Relaxed structures from a DFT study of Au on Sb's site in Sb2Se3 (Pnma)

They can include metastable forms and reference structures, such as a clean host or a free molecule. Learned potentials proposed many of the starting structures, and made any amorphous part.

A periodic cell (AuSb47Se72), relaxed in r2SCAN+rVV10:
120
Lattice="0 11.9659 11.609 0 11.9659 -11.609 -12.0115 0 11.609" pbc="T T T"
Se -0.729 10.986 -7.386
Se -0.726 14.95 -7.388
Sb -1.743 9.052 -5.481
Sb -1.771 12.973 -5.423
Sb -6.356 10.966 -3.833
Se -2.539 7.048 -3.552
Se -2.542 10.987 -3.601
Se -2.548 14.948 -3.594
Se -8.527 10.968 -2.251
Sb -0.224 3.118 -1.987
Sb -0.396 7.074 -1.987
Sb -0.397 11.01 -2.032
Sb -0.394 14.92 -2.034
Sb -0.389 18.852 -1.981
Se -5.36 8.976 -1.5
Se -5.375 12.967 -1.495
Se -5.361 16.96 -1.495
Se -1.53 5.081 -0.622
Se -1.564 9.053 -0.608
Se -1.555 12.968 -0.633
Se -1.562 16.878 -0.605
Se -1.529 20.847 -0.625
Sb -7.743 8.988 -0.437
Sb -7.744 12.965 -0.445
Sb -4.276 6.998 0.435
Sb -4.271 14.968 0.45
Sb -4.275 18.946 0.437
Sb -4.272 10.976 0.451
Se -10.46 10.632 0.596
Au -11.094 12.965 1.263
Se -6.656 6.992 1.5
Se -6.67 10.973 1.486
Se -6.668 14.961 1.487
Se -3.491 5 2.257
Se -3.49 8.991 2.258
Se -3.485 12.969 2.259
Se -3.491 16.946 2.258
Se -3.492 20.94 2.259
Se -9.579 12.968 3.271
Se -9.57 8.898 3.544
Se -9.57 17.038 3.55
Sb -5.669 5.01 3.818
Sb -5.65 8.995 3.84
Sb -5.646 12.971 3.843
Sb -5.652 16.947 3.841
Sb -5.671 20.931 3.82
Se -0.682 7.067 4.403
Se -0.658 10.992 4.4
Se -0.657 14.944 4.398
Se -0.685 18.863 4.397
Se -4.496 3.007 5.169
Se -4.472 7.001 5.183
Sb -10.336 11.009 5.169
Se -4.464 10.985 5.205
Sb -10.342 14.933 5.189
Se -4.462 14.951 5.204
Se -4.475 18.936 5.185
Se -4.497 22.932 5.168
Sb -10.288 7.016 5.408
Sb -10.281 18.931 5.404
Sb -1.742 4.913 6.132
Sb -1.755 8.949 6.349
Sb -1.756 16.982 6.35
Se -7.542 1.002 6.442
Se -7.545 4.998 6.441
Se -7.571 8.977 6.424
Se -7.6 12.963 6.411
Sb -1.741 12.964 6.423
Se -7.565 16.951 6.426
Se -7.545 20.934 6.441
Se -11.367 9.062 7.199
Se -11.409 12.965 7.24
Se -11.361 16.877 7.194
Se -11.383 5.009 7.395
Sb -6.354 2.996 7.779
Sb -6.376 6.993 7.803
Sb -6.403 10.979 7.772
Sb -6.399 14.942 7.773
Sb -6.375 18.933 7.803
Se -2.531 6.914 8.054
Se -2.512 11.02 8.245
Se -2.51 14.915 8.244
Se -8.528 2.997 9.357
Se -8.547 6.992 9.367
Se -8.557 10.975 9.366
Se -8.554 14.955 9.367
Se -8.549 18.94 9.364
Sb -0.225 10.845 9.62
Se -5.369 8.98 10.12
Se -5.366 12.966 10.104
Se -5.37 16.951 10.118
Sb -7.746 4.973 11.175
Sb -7.753 8.97 11.165
Sb -7.745 12.962 11.158
Se -1.03 12.969 11.248
Sb -7.755 16.959 11.165
Sb -4.244 10.97 12.062
Sb -4.245 14.973 12.06
Se -10.457 3.333 12.207
Se -10.497 7.077 12.261
Se -10.471 11.017 12.26
Se -10.47 14.918 12.259
Se -10.504 18.861 12.261
Se -6.656 6.979 13.107
Se -6.621 10.972 13.11
Se -6.623 14.964 13.106
Sb -11.772 5.131 13.566
Sb -11.659 9.064 13.623
Sb -11.664 12.971 13.646
Sb -11.657 16.87 13.628
Sb -11.78 20.807 13.57
Se -3.462 12.969 13.863
Se -9.503 9.01 15.204
Se -9.501 12.965 15.222
Se -9.504 16.928 15.208
Sb -5.652 12.973 15.384
Sb -10.282 10.972 17.015
Sb -10.281 14.966 17.014
Se -11.384 8.96 19.009
Se -11.354 12.967 19.038

A periodic cell (AuSb47Se72, charge +2), relaxed in r2SCAN+rVV10:
120
Lattice="0 11.9659 11.609 0 11.9659 -11.609 -12.0115 0 11.609" pbc="T T T"
Se -0.429 11.165 -7.576
Se -0.433 14.731 -7.58
Sb -1.809 8.836 -5.285
Sb -1.794 12.953 -5.209
Sb -6.436 10.999 -3.815
Se -2.529 6.963 -3.553
Se -2.554 10.958 -3.515
Se -2.547 14.951 -3.516
Se -8.574 11.012 -2.196
Sb -0.42 2.918 -1.969
Sb -0.32 10.947 -1.986
Sb -0.314 14.945 -1.974
Sb -0.304 6.925 -1.925
Sb -0.279 18.961 -1.888
Se -5.388 8.997 -1.499
Se -5.393 16.93 -1.496
Se -5.374 12.965 -1.429
Se -1.532 8.943 -0.657
Se -1.508 12.951 -0.658
Se -1.533 16.956 -0.65
Se -1.547 4.965 -0.638
Se -1.544 20.922 -0.639
Sb -7.759 8.98 -0.428
Sb -7.784 12.963 -0.368
Sb -4.268 10.981 0.383
Sb -4.268 14.952 0.385
Sb -4.231 7 0.498
Sb -4.235 18.944 0.495
Se -10.598 11.222 0.893
Se -6.672 6.904 1.396
Se -6.598 10.953 1.541
Se -6.6 14.977 1.54
Se -3.501 4.948 2.234
Se -3.462 8.903 2.224
Se -3.355 12.962 2.17
Se -3.468 17.032 2.221
Se -3.498 20.984 2.228
Au -11.531 12.949 2.464
Se -9.455 8.923 3.57
Se -9.448 16.968 3.558
Sb -5.489 12.97 3.733
Sb -5.657 4.95 3.825
Sb -5.64 8.949 3.82
Sb -5.639 16.983 3.82
Sb -5.654 20.99 3.812
Se -8.816 12.921 4.114
Se -0.651 6.944 4.295
Se -0.677 10.956 4.278
Se -0.68 14.935 4.285
Se -0.656 18.951 4.307
Se -4.408 10.883 5.118
Se -4.404 15.047 5.119
Se -4.475 2.949 5.156
Se -4.474 6.911 5.178
Se -4.479 19.021 5.178
Se -4.479 22.989 5.152
Sb -10.271 18.995 5.334
Sb -10.282 6.893 5.358
Sb -10.207 10.848 5.446
Sb -10.213 15.047 5.441
Sb -1.733 8.994 6.182
Sb -1.765 12.93 6.204
Se -7.507 12.956 6.156
Sb -1.74 16.875 6.185
Sb -1.8 5.088 6.314
Se -7.609 0.996 6.401
Se -7.584 4.91 6.403
Se -7.515 8.873 6.404
Se -7.512 17.049 6.409
Se -7.585 21.025 6.395
Se -11.382 16.92 7.231
Se -11.383 4.944 7.27
Se -11.399 8.967 7.261
Se -11.368 12.95 7.305
Sb -6.44 2.958 7.795
Sb -6.356 6.874 7.782
Sb -6.363 19.054 7.766
Sb -6.432 10.8 7.873
Sb -6.429 15.13 7.903
Se -2.527 10.926 8.021
Se -2.534 14.948 8.019
Se -2.501 6.96 8.051
Se -8.552 6.903 9.324
Se -8.633 10.987 9.291
Se -8.642 14.941 9.292
Se -8.55 19.025 9.327
Se -8.575 2.95 9.416
Sb -0.412 11 9.64
Se -5.464 9.045 9.88
Se -5.469 16.887 9.875
Se -5.421 12.963 10.084
Se -1.656 12.938 10.95
Sb -7.816 8.952 11.084
Sb -7.822 16.981 11.095
Sb -7.761 4.988 11.185
Sb -7.79 12.966 11.177
Sb -4.31 11.028 12.001
Sb -4.311 14.916 12.009
Se -10.474 6.943 12.189
Se -10.494 10.936 12.2
Se -10.497 14.965 12.205
Se -10.477 18.95 12.199
Se -10.603 2.706 12.496
Se -6.67 7.058 13.012
Se -6.708 10.962 13.009
Se -6.711 14.97 13.013
Sb -11.668 8.919 13.544
Sb -11.659 12.948 13.553
Sb -11.672 16.978 13.56
Sb -11.644 4.884 13.657
Sb -11.648 21.024 13.675
Se -3.551 12.97 13.803
Se -9.502 8.967 15.121
Se -9.503 12.95 15.122
Se -9.505 16.933 15.134
Sb -5.718 12.973 15.436
Sb -10.296 14.924 16.945
Sb -10.301 10.952 16.951
Se -11.37 8.98 18.866
Se -11.401 12.943 18.874

A periodic cell (AuSb47Se72, charge +4), relaxed in r2SCAN+rVV10:
120
Lattice="0 11.9659 11.609 0 11.9659 -11.609 -12.0115 0 11.609" pbc="T T T"
Se -0.497 14.618 -7.614
Se -0.513 11.002 -7.345
Sb -1.764 12.914 -5.333
Sb -1.829 8.893 -5.242
Sb -6.433 11.004 -3.827
Se -2.551 7.031 -3.518
Se -2.546 10.985 -3.537
Se -2.547 14.941 -3.516
Sb -0.298 3.249 -2.393
Se -8.564 11.02 -2.186
Sb -0.338 10.994 -1.976
Sb -0.318 14.96 -1.966
Sb -0.285 18.898 -1.942
Sb -0.332 7.069 -1.847
Se -5.387 9.007 -1.487
Se -5.408 16.92 -1.45
Se -5.403 12.968 -1.395
Se -1.525 5.044 -0.731
Se -1.542 12.993 -0.662
Se -1.589 9.063 -0.607
Se -1.532 16.935 -0.619
Se -1.443 20.897 -0.628
Sb -7.744 8.969 -0.402
Sb -7.798 12.941 -0.365
Sb -4.287 10.975 0.433
Sb -4.283 14.936 0.444
Sb -4.233 7.016 0.482
Sb -4.241 18.929 0.49
Se -10.592 11 1.015
Se -6.672 6.903 1.381
Se -6.628 10.941 1.564
Se -6.603 14.968 1.615
Se -3.487 4.961 2.225
Se -3.484 8.897 2.245
Se -3.347 12.952 2.211
Se -3.472 17.046 2.238
Se -3.486 21.002 2.222
Au -11.731 12.659 2.543
Se -9.502 16.872 3.425
Se -9.51 8.88 3.586
Sb -5.497 12.974 3.767
Sb -5.66 16.994 3.825
Sb -5.646 21.005 3.816
Sb -5.64 4.957 3.855
Sb -5.639 8.947 3.886
Se -0.646 6.914 4.112
Se -8.886 12.885 4.087
Se -0.689 10.97 4.343
Se -0.708 14.959 4.359
Se -0.678 18.885 4.364
Se -4.422 15.058 5.134
Se -4.467 2.956 5.168
Se -4.464 6.911 5.216
Se -4.397 10.871 5.182
Se -4.48 19.034 5.179
Se -4.473 23.004 5.156
Sb -10.228 6.933 5.255
Sb -10.273 18.935 5.269
Sb -10.258 14.943 5.374
Sb -10.242 10.81 5.59
Se -7.545 12.95 6.105
Sb -1.747 13.013 6.199
Sb -1.8 17.004 6.153
Sb -1.771 9.12 6.34
Se -7.603 1.007 6.395
Se -7.593 4.908 6.408
Sb -1.888 5.01 6.422
Se -7.532 8.852 6.433
Se -7.552 17.082 6.385
Se -7.594 21.037 6.389
Se -11.415 16.925 7.172
Se -11.457 5.012 7.332
Se -11.396 8.959 7.293
Se -11.359 12.958 7.283
Sb -6.461 2.962 7.812
Sb -6.384 6.864 7.809
Sb -6.38 19.058 7.759
Sb -6.444 10.802 7.89
Sb -6.468 15.139 7.873
Se -2.583 14.949 8.026
Se -2.533 6.962 8.123
Se -2.443 10.993 8.181
Se -8.65 10.992 9.292
Se -8.66 14.951 9.279
Se -8.563 19.036 9.328
Se -8.598 2.954 9.434
Se -8.577 6.899 9.368
Sb -0.182 10.924 9.644
Se -5.466 16.883 9.84
Se -5.468 9.055 9.879
Se -5.399 12.988 10.021
Se -1.287 13.039 11.007
Sb -7.805 8.977 11.101
Sb -7.752 12.988 11.132
Sb -7.795 16.999 11.074
Sb -7.774 5.002 11.212
Sb -4.279 11.014 12.028
Sb -4.285 14.948 12.016
Se -11.44 2.052 12.117
Se -10.474 11.039 12.198
Se -10.479 14.957 12.196
Se -10.455 18.899 12.22
Se -10.578 7.062 12.268
Se -6.672 7.071 13.017
Se -6.676 10.981 13.003
Se -6.68 14.983 12.996
Sb -11.698 12.987 13.527
Sb -11.696 16.931 13.525
Sb -11.712 9.085 13.57
Sb -11.725 20.822 13.615
Sb -11.82 5.165 13.799
Se -3.525 12.98 13.798
Se -9.51 9.013 15.117
Se -9.533 12.979 15.135
Se -9.507 16.903 15.112
Sb -5.704 12.988 15.435
Sb -10.27 10.959 16.927
Sb -10.273 14.931 16.931
Se -11.339 8.889 18.828
Se -11.402 12.965 18.928

A periodic cell (AuSb47Se72, charge -2), relaxed in r2SCAN+rVV10:
120
Lattice="0 11.9659 11.609 0 11.9659 -11.609 -12.0115 0 11.609" pbc="T T T"
Se -0.658 10.985 -7.255
Se -0.657 14.927 -7.253
Sb -1.726 9.039 -5.406
Sb -1.724 12.959 -5.385
Sb -6.305 10.952 -3.819
Se -2.568 6.962 -3.539
Se -2.544 10.963 -3.544
Se -2.537 14.954 -3.546
Se -8.485 10.961 -2.265
Sb -0.41 6.975 -2.001
Sb -0.376 10.958 -2.003
Sb -0.373 14.952 -2
Sb -0.409 18.935 -1.999
Sb -0.386 2.971 -1.885
Se -5.319 8.962 -1.518
Se -5.279 12.961 -1.527
Se -5.328 16.96 -1.517
Se -1.6 4.979 -0.597
Se -1.543 8.974 -0.605
Se -1.522 12.957 -0.603
Se -1.542 16.938 -0.602
Se -1.603 20.931 -0.603
Sb -7.737 8.998 -0.45
Sb -7.721 12.955 -0.455
Sb -4.268 6.993 0.449
Se -10.42 10.573 0.351
Sb -4.261 10.979 0.415
Sb -4.264 14.955 0.417
Sb -4.273 18.942 0.445
Au -10.351 12.953 1
Se -6.645 6.978 1.521
Se -6.653 10.97 1.474
Se -6.657 14.953 1.474
Se -3.486 4.989 2.273
Se -3.491 8.984 2.26
Se -3.51 12.964 2.25
Se -3.494 16.944 2.258
Se -3.487 20.939 2.27
Se -9.508 8.984 3.56
Se -9.506 12.956 3.575
Se -9.502 16.931 3.562
Sb -5.66 5.004 3.82
Sb -5.659 8.981 3.826
Sb -5.69 12.967 3.827
Sb -5.659 16.951 3.827
Sb -5.661 20.929 3.817
Se -0.651 10.972 4.345
Se -0.651 14.941 4.342
Se -0.657 6.982 4.351
Se -0.659 18.933 4.353
Se -4.474 2.995 5.175
Se -4.479 6.996 5.188
Se -4.487 10.978 5.183
Se -4.485 14.948 5.184
Se -4.478 18.931 5.187
Se -4.474 22.93 5.172
Sb -10.242 11.029 5.3
Sb -10.241 14.884 5.305
Sb -10.304 6.992 5.417
Sb -10.301 18.917 5.415
Sb -1.724 4.916 6.2
Sb -1.775 8.967 6.313
Sb -1.769 12.958 6.317
Sb -1.775 16.946 6.312
Se -7.549 8.985 6.445
Se -7.545 16.933 6.446
Se -7.513 0.991 6.46
Se -7.533 4.983 6.454
Se -7.518 12.961 6.469
Se -7.533 20.935 6.452
Se -11.387 4.974 7.336
Se -11.383 12.959 7.338
Se -11.406 8.947 7.353
Se -11.403 16.965 7.351
Sb -6.309 2.99 7.792
Sb -6.378 6.986 7.817
Sb -6.346 10.96 7.813
Sb -6.343 14.952 7.817
Sb -6.377 18.926 7.815
Se -2.567 6.983 8.071
Se -2.576 10.974 8.096
Se -2.575 14.94 8.098
Se -8.489 2.986 9.346
Se -8.557 6.99 9.365
Se -8.528 10.967 9.38
Se -8.526 14.952 9.38
Se -8.555 18.929 9.363
Sb -0.385 10.971 9.718
Se -5.382 8.965 10.144
Se -5.365 12.961 10.139
Se -5.377 16.958 10.143
Se -1.469 12.956 11.139
Sb -7.747 4.947 11.16
Sb -7.766 8.96 11.189
Sb -7.752 12.958 11.186
Sb -7.761 16.956 11.187
Se -10.419 3.372 11.967
Sb -4.253 10.979 12.078
Sb -4.254 14.955 12.08
Se -10.51 7.006 12.284
Se -10.474 10.967 12.268
Se -10.471 14.948 12.27
Se -10.511 18.907 12.281
Se -6.648 6.98 13.129
Se -6.646 10.967 13.128
Se -6.648 14.958 13.129
Sb -11.68 4.989 13.599
Sb -11.662 8.99 13.635
Sb -11.651 12.959 13.637
Sb -11.659 16.927 13.635
Sb -11.684 20.924 13.596
Se -3.484 12.964 13.882
Se -9.501 8.963 15.21
Se -9.484 12.957 15.204
Se -9.498 16.951 15.211
Sb -5.664 12.966 15.424
Sb -10.294 10.965 17.015
Sb -10.296 14.95 17.017
Se -11.388 8.976 18.949
Se -11.382 12.957 18.943

A periodic cell (AuSb47Se72, charge +1, atomic moments summing to 0.7 μB), relaxed in r2SCAN+rVV10:
120
Lattice="0 11.9659 11.609 0 11.9659 -11.609 -12.0115 0 11.609" pbc="T T T"
Se -0.705 10.967 -7.385
Se -0.721 14.958 -7.374
Sb -1.763 9 -5.473
Sb -1.775 12.892 -5.399
Sb -6.351 10.96 -3.82
Se -2.522 10.936 -3.585
Se -2.525 14.913 -3.603
Se -2.429 7.074 -3.523
Se -8.526 10.957 -2.252
Sb -0.306 2.984 -2.155
Sb -0.359 10.984 -1.994
Sb -0.379 14.885 -2.026
Sb -0.382 18.85 -1.966
Sb -0.314 6.998 -1.848
Se -5.351 8.959 -1.515
Se -5.363 12.968 -1.511
Se -5.35 16.963 -1.52
Se -1.4 5 -0.557
Se -1.539 9.022 -0.577
Se -1.559 12.93 -0.647
Se -1.553 16.847 -0.616
Se -1.577 20.796 -0.619
Sb -7.728 12.954 -0.454
Sb -7.748 8.985 -0.447
Sb -4.265 6.976 0.433
Sb -4.279 10.955 0.432
Sb -4.23 14.97 0.434
Sb -4.275 18.966 0.441
Se -10.435 10.558 0.53
Au -11.477 12.847 1.115
Se -6.64 6.976 1.507
Se -6.666 10.964 1.481
Se -6.604 14.959 1.476
Se -3.476 12.954 2.241
Se -3.476 4.996 2.268
Se -3.489 8.984 2.252
Se -3.461 16.943 2.251
Se -3.481 20.923 2.272
Se -9.639 13.601 2.708
Se -9.559 8.844 3.546
Se -9.528 17.122 3.649
Sb -5.66 5.005 3.82
Sb -5.657 8.978 3.807
Sb -5.635 12.972 3.814
Sb -5.612 16.94 3.83
Sb -5.653 20.921 3.828
Se -0.669 7.057 4.374
Se -0.692 10.984 4.421
Se -0.688 14.914 4.426
Se -0.681 18.826 4.399
Se -4.5 3.003 5.196
Se -4.488 7.004 5.192
Se -4.487 10.978 5.189
Se -4.456 14.932 5.203
Se -4.456 18.925 5.207
Se -4.49 22.921 5.186
Sb -10.223 6.877 5.262
Sb -10.355 15.045 5.252
Sb -10.439 10.823 5.409
Sb -10.304 19.032 5.478
Sb -1.778 4.885 6.131
Sb -1.782 12.937 6.315
Sb -1.752 16.997 6.323
Se -7.559 0.985 6.445
Se -7.562 5.004 6.438
Sb -1.835 8.942 6.395
Se -7.586 8.983 6.421
Se -7.627 12.96 6.392
Se -7.555 16.932 6.428
Se -7.538 20.917 6.453
Se -11.314 9.027 7.16
Se -11.368 16.85 7.188
Se -11.397 12.932 7.251
Se -11.397 4.94 7.432
Sb -6.41 10.983 7.74
Sb -6.391 2.99 7.778
Sb -6.387 6.992 7.801
Sb -6.41 14.921 7.755
Sb -6.366 18.921 7.82
Se -2.539 6.872 8.068
Se -2.582 10.954 8.182
Se -2.564 14.928 8.192
Se -8.56 2.997 9.375
Se -8.548 6.991 9.384
Se -8.544 10.977 9.377
Se -8.542 14.935 9.377
Se -8.545 18.919 9.365
Sb -0.337 10.826 9.64
Se -5.366 8.98 10.131
Se -5.341 12.954 10.135
Se -5.35 16.933 10.12
Se -1.366 12.868 11.109
Sb -7.716 4.984 11.166
Sb -7.745 8.973 11.178
Sb -7.725 12.953 11.174
Sb -7.732 16.943 11.166
Sb -4.252 10.977 12.078
Sb -4.235 14.95 12.072
Se -10.471 14.875 12.25
Se -10.504 18.786 12.233
Se -10.491 7.049 12.344
Se -10.471 11.001 12.264
Se -10.298 3.186 12.562
Se -6.65 6.973 13.122
Se -6.626 10.961 13.145
Se -6.61 14.954 13.126
Sb -11.711 16.827 13.542
Sb -11.736 20.783 13.52
Sb -11.692 9.052 13.608
Sb -11.681 12.94 13.645
Sb -11.779 5.151 13.811
Se -3.459 12.96 13.886
Se -9.522 9.029 15.223
Se -9.519 12.944 15.222
Se -9.525 16.835 15.157
Sb -5.647 12.964 15.398
Sb -10.29 10.964 16.995
Sb -10.308 14.917 17.049
Se -11.435 8.955 19.01
Se -11.426 12.947 19.043

A periodic cell (AuSb23Se36), relaxed in r2SCAN+rVV10:
60
Lattice="0 0 -11.609 0 -11.9659 0 -12.0115 0 0" pbc="T T T"
Sb -4.267 -8.933 -11.159
Sb -4.293 -4.938 -11.19
Se -10.278 -1.486 -11.169
Sb -4.264 -0.963 -11.196
Se -10.474 -5.217 -10.979
Se -10.435 -8.933 -10.923
Se -6.651 -8.945 -10.128
Se -6.656 -4.992 -10.124
Se -6.645 -0.993 -10.146
Au -11.471 -10.876 -9.752
Sb -11.694 -3.07 -9.724
Sb -11.717 -7.037 -9.543
Se -3.491 -10.933 -9.373
Se -3.453 -6.96 -9.364
Se -3.468 -2.973 -9.388
Se -9.559 -10.809 -8.142
Se -9.517 -3.087 -8.082
Se -0.504 -0.59 -8.108
Se -9.597 -6.959 -7.937
Sb -5.646 -10.916 -7.803
Sb -5.612 -6.918 -7.778
Sb -5.624 -2.94 -7.769
Se -0.744 -8.95 -7.091
Se -0.75 -4.955 -7.082
Sb -10.338 -0.91 -6.59
Se -4.436 -0.934 -6.454
Se -4.46 -8.937 -6.409
Se -4.439 -4.925 -6.41
Sb -10.322 -4.944 -6.175
Sb -10.351 -8.958 -6.086
Sb -1.697 -6.996 -5.36
Se -7.589 -11.018 -5.24
Se -7.55 -6.989 -5.211
Se -7.528 -2.978 -5.201
Sb -1.797 -10.962 -5.063
Sb -1.824 -2.927 -4.964
Se -11.336 -11.045 -4.303
Se -11.366 -6.98 -4.188
Se -11.367 -2.883 -4.21
Sb -6.42 -8.989 -3.882
Sb -6.322 -1.003 -3.878
Sb -6.385 -4.977 -3.801
Se -2.488 -4.913 -3.398
Se -2.469 -9.091 -3.337
Se -2.487 -0.891 -3.185
Se -8.578 -8.974 -2.276
Se -8.585 -4.966 -2.284
Se -8.497 -0.974 -2.289
Sb -0.231 -4.987 -1.859
Sb -0.184 -8.971 -1.829
Sb -0.068 -1.041 -1.754
Se -5.368 -6.97 -1.56
Se -5.307 -2.983 -1.579
Se -5.373 -10.939 -1.507
Se -1.529 -6.995 -0.649
Sb -7.741 -10.94 -0.459
Sb -7.745 -6.933 -0.486
Se -1.462 -2.966 -0.546
Sb -7.749 -2.926 -0.489
Se -1.137 -10.963 -0.127

A periodic cell (AuSb47Se72, charge +2), relaxed in r2SCAN+rVV10:
120
Lattice="0 11.9659 11.609 0 11.9659 -11.609 -12.0115 0 11.609" pbc="T T T"
Se -0.395 11.181 -7.573
Se -0.407 14.728 -7.581
Sb -1.802 8.827 -5.287
Sb -1.803 12.946 -5.186
Sb -6.429 10.986 -3.822
Se -2.506 6.965 -3.551
Se -2.537 10.939 -3.507
Se -2.532 14.96 -3.504
Se -8.574 10.993 -2.204
Sb -0.417 2.907 -1.968
Sb -0.296 10.94 -1.988
Sb -0.289 14.929 -1.972
Sb -0.285 6.913 -1.899
Sb -0.256 18.954 -1.853
Se -5.387 8.995 -1.468
Se -5.377 16.922 -1.477
Se -5.366 12.959 -1.448
Se -1.486 12.945 -0.669
Se -1.545 4.962 -0.631
Se -1.518 8.934 -0.648
Se -1.52 16.956 -0.637
Se -1.53 20.914 -0.628
Sb -7.775 8.968 -0.441
Sb -7.774 12.959 -0.392
Sb -4.244 10.964 0.379
Sb -4.242 14.964 0.383
Sb -4.228 7.002 0.511
Sb -4.233 18.94 0.506
Se -10.556 11.217 0.919
Se -6.657 6.925 1.437
Se -6.577 14.942 1.546
Se -6.569 10.977 1.559
Se -3.463 8.931 2.247
Se -3.297 12.957 2.156
Se -3.464 16.99 2.244
Se -3.482 4.958 2.254
Se -3.484 20.962 2.253
Au -11.462 12.954 2.489
Se -9.445 8.905 3.585
Sb -5.48 12.97 3.603
Se -9.438 16.975 3.566
Sb -5.643 4.963 3.84
Sb -5.645 8.969 3.838
Sb -5.634 16.966 3.843
Sb -5.652 20.978 3.822
Se -0.636 6.944 4.301
Se -0.673 10.949 4.287
Se -8.534 12.875 4.267
Se -0.673 14.922 4.291
Se -0.643 18.93 4.308
Se -4.482 2.958 5.188
Se -4.468 6.931 5.199
Se -4.488 10.931 5.157
Se -4.476 14.997 5.16
Se -4.477 19.011 5.196
Se -4.483 22.978 5.175
Sb -10.25 19.013 5.331
Sb -10.271 6.862 5.36
Sb -10.209 15.084 5.448
Sb -10.19 10.811 5.456
Sb -1.735 8.976 6.184
Sb -1.773 12.916 6.208
Sb -1.739 16.864 6.176
Sb -1.793 5.082 6.314
Se -7.613 0.986 6.42
Se -7.58 4.922 6.42
Se -7.522 8.884 6.441
Se -7.587 20.991 6.408
Se -7.517 17.015 6.451
Se -7.823 12.943 6.562
Se -11.383 8.964 7.247
Se -11.354 16.906 7.209
Se -11.381 4.93 7.268
Se -11.381 12.951 7.315
Sb -6.433 2.948 7.793
Sb -6.348 6.879 7.792
Sb -6.361 19.029 7.774
Sb -6.354 10.813 7.852
Sb -6.334 15.115 7.903
Se -2.515 10.913 8.027
Se -2.528 14.941 8.024
Se -2.476 6.945 8.06
Se -8.554 10.954 9.334
Se -8.559 14.948 9.331
Se -8.58 2.956 9.416
Se -8.532 6.907 9.352
Se -8.541 19.013 9.356
Sb -0.4 10.99 9.65
Se -5.405 8.996 9.979
Se -5.415 16.917 9.961
Se -5.384 12.96 10.111
Se -1.634 12.927 10.968
Sb -7.757 8.942 11.147
Sb -7.768 16.968 11.146
Sb -7.762 4.987 11.174
Sb -7.765 12.951 11.179
Sb -4.281 11.008 12.027
Sb -4.281 14.924 12.032
Se -10.465 6.94 12.193
Se -10.472 10.933 12.199
Se -10.479 14.955 12.202
Se -10.473 18.951 12.218
Se -10.559 2.71 12.505
Se -6.677 10.958 13.049
Se -6.68 14.962 13.042
Se -6.655 7.018 13.061
Sb -11.664 8.927 13.538
Sb -11.633 12.942 13.557
Sb -11.67 16.965 13.561
Sb -11.632 4.877 13.656
Sb -11.637 21.031 13.69
Se -3.525 12.966 13.835
Se -9.498 8.973 15.126
Se -9.493 12.944 15.134
Se -9.5 16.916 15.138
Sb -5.69 12.973 15.438
Sb -10.299 10.949 16.968
Sb -10.291 14.909 16.955
Se -11.369 8.976 18.861
Se -11.406 12.935 18.881
